{"compound": "VCsCl6", "space_group": "F-43m, #216", "method": "r²SCAN+SOC", "computed max. energy gap near EF [eV]": 1.122, "computed energy of the lowest unoccupied state relative to the highest occupied state [eV]": 1.122}
{"compound": "AlGa4InN6", "space_group": "R3, #146", "method": "HSEsol", "computed max. energy gap near EF [eV]": 2.923, "computed energy of the lowest unoccupied state relative to the highest occupied state [eV]": 2.923}
{"compound": "TlBr", "space_group": "Cmcm", "system": "neutral Br vacancy, 24-atom cell", "method": "HSE06", "computed max. energy gap near EF [eV]": 1.907, "computed energy of the lowest unoccupied state relative to the highest occupied state [eV]": 0.168, "net spin magnetisation per cell [μ_B]": 1, "maximum spin magnetic moment on a single atom [μ_B]": 0.094, "experimental value": "undoped TlBr (CsCl type, Pm-3m): band gap = 2.68 eV (indirect)"}
{"compound": "IrCa4O6", "space_group": "R-3c, #167", "system": "Hf-on-Ca substitution (6-fold site), 1-in-16 replacement", "method": "r²SCAN0", "computed max. energy gap near EF [eV]": 2.849, "net spin magnetisation per cell [μ_B]": 2, "maximum spin magnetic moment on a single atom [μ_B]": 0.699}
{"compound": "AlIn2Sc4N7", "space_group": "C2/m, #12", "system": "neutral missing N atom (next to 2 Al, 2 In and 2 Sc), 42-atom supercell", "method": "LDA", "computed max. energy gap near EF [eV]": 0.471, "computed energy of the lowest unoccupied state relative to the highest occupied state [eV]": 0.000}
{"compound": "coesite (silicon(IV) oxide)", "method": "M08-HX", "computed max. energy gap near EF [eV]": 10.44, "computed energy of the lowest unoccupied state relative to the highest occupied state [eV]": 10.44, "experimental value": "SiO2 (amorphous): band gap = 8.9 eV (approximate)"}
{"compound": "AgPt2S3", "space_group": "P-3m1, #164", "method": "HSE12", "computed max. energy gap near EF [eV]": 1.391, "computed energy of the lowest unoccupied state relative to the highest occupied state [eV]": 1.391}
{"compound": "pyrite-type GeN2", "system": "Cl-on-N substitution, 6.25% Cl doping", "method": "HSE06", "computed max. energy gap near EF [eV]": 2.523, "computed energy of the lowest unoccupied state relative to the highest occupied state [eV]": 2.523}
{"compound": "In2S3", "space_group": "Pbam", "system": "Se substituting for S (site 2 of 3), 1 in 24", "method": "HSE06+D3(BJ)", "computed max. energy gap near EF [eV]": 2.099, "computed energy of the lowest unoccupied state relative to the highest occupied state [eV]": 2.099, "experimental value": "undoped In2S3 (β, I41/amd): band gap = 2.0 eV"}
{"compound": "LiBC2O4F2", "space_group": "Cmcm", "method": "HSE06", "computed max. energy gap near EF [eV]": 5.704, "computed energy of the lowest unoccupied state relative to the highest occupied state [eV]": 5.704}
{"compound": "CaGe2O5", "space_group": "Pbam", "system": "Fe substituting for Ge (6-fold site), 1 in 8", "method": "HSE06", "remark": "doubtful: the result may owe much to the strain of another method's geometry", "computed max. energy gap near EF [eV]": 3.065, "computed energy of the lowest unoccupied state relative to the highest occupied state [eV]": 3.065}
{"compound": "chalcopyrite zinc tin diarsenide", "space_group": "I-42d, #122", "system": "Si-on-As substitution, 1-in-16 replacement", "method": "AK13", "computed max. energy gap near EF [eV]": 0.629, "computed energy of the lowest unoccupied state relative to the highest occupied state [eV]": 0.000, "experimental value": "undoped ZnSnAs2 (I-42d): band gap = 0.59 eV (single crystal)"}
{"compound": "MgC2 (magnesium dicarbide)", "space_group": "P4_2/mnm, #136", "system": "Bi-on-Mg substitution, 1-in-16 replacement", "method": "HSE06", "computed max. energy gap near EF [eV]": 2.621, "computed energy of the lowest unoccupied state relative to the highest occupied state [eV]": 0.000}
{"compound": "Sr6SeTe5", "space_group": "C2/m", "method": "evGW0@r²SCAN", "computed max. energy gap near EF [eV]": 3.011, "computed energy of the lowest unoccupied state relative to the highest occupied state [eV]": 3.011}
{"compound": "R-diniobium pentoxide", "method": "HISS", "computed max. energy gap near EF [eV]": 4.454, "computed energy of the lowest unoccupied state relative to the highest occupied state [eV]": 4.454, "experimental value": "Nb2O5 (phase not stated): band gap = 3.4 eV (approximate)"}
{"compound": "MgAl4O7", "space_group": "C2/c", "system": "Ga substituting for Al (site 2 of 2), 1 in 16", "method": "HSE12", "computed max. energy gap near EF [eV]": 6.542, "computed energy of the lowest unoccupied state relative to the highest occupied state [eV]": 6.542}